Calculated properties

[DFT-r2SCAN] orthorhombic Ba3OBr4 in Amm2: volume per atom = 33.9 A^3/atom
[r2SCAN+D4] ZrTe in P-6m2: volume per atom = 24.1 A^3/atom; vs experimental value: volume 23.68 Å³/atom (diffraction)
[DFT-r2SCAN] tetragonal RbAuZn in P4/nmm: volume per atom = 28.3 A^3/atom
[HSE06+D3] monoclinic PbHgS2 in C2: volume per atom = 23.8 A^3/atom
[HSE06+D3] CdBr2 in Cmcm: volume per atom = 31.3 A^3/atom
[r2SCAN+rVV10] monoclinic RbAg3Te2 in C2/m: volume per atom = 28.1 A^3/atom; vs experimental value: volume 28.47 Å³/atom (diffraction)
[DFT-r2SCAN] tetragonal Mn2PtZn in I4/mmm: volume per atom = 14.7 A^3/atom
[DFT-r2SCAN] monoclinic LiAsSeS in Cc: volume per atom = 21.1 A^3/atom
[r2SCAN+rVV10] tetragonal CuInSnTe4 in I-4: volume per atom = 32.6 A^3/atom
[DFT-r2SCAN] KCuO in I4/mmm: volume per atom = 19.6 A^3/atom; vs experimental value: volume 19.82 Å³/atom (diffraction)
[r2SCAN+rVV10] rhombohedral LiBiNb2S4 in R-3m: volume per atom = 18.6 A^3/atom
[DFT-r2SCAN] tetragonal ordered Hf0.75Ti0.25O2 in I-42m: volume per atom = 10.9 A^3/atom
[DFT-r2SCAN] trigonal LiBe2P2 in P-3m1: volume per atom = 14.0 A^3/atom
[r2SCAN+rVV10] orthorhombic Ba2ZnSe3 in Pnma: volume per atom = 29.6 A^3/atom
[r2SCAN+D4] MoOBr4 in I4: volume per atom = 26.6 A^3/atom
[r2SCAN+rVV10] orthorhombic AgTaSe3 in Cmcm: volume per atom = 21.0 A^3/atom
[vdW-DF-cx] chlorargyrite (AgCl): volume per atom = 20.6 A^3/atom; vs experimental value: volume 21.33 Å³/atom (diffraction)
[DFT-HSE06] monoclinic CuScTe2 in Cc: volume per atom = 26.6 A^3/atom
[rev-vdW-DF2] monoclinic TlIF in C2/m: volume per atom = 30.2 A^3/atom
[DFT-r2SCAN] NbON in Pca21: volume per atom = 10.5 A^3/atom; vs experimental value: NbON (P21/c): volume 10.65 Å³/atom (diffraction)
[DFT-r2SCAN] cubic LuFeSn in F-43m: volume per atom = 22.4 A^3/atom
[r2SCAN+rVV10] LaPtSi in P-6m2: volume per atom = 22.2 A^3/atom
[r2SCAN+rVV10] Ti2CTe2 in P-3m1: volume per atom = 18.9 A^3/atom
[DFT-r2SCAN] Li5Ru2Al4 in R-3m: volume per atom = 14.4 A^3/atom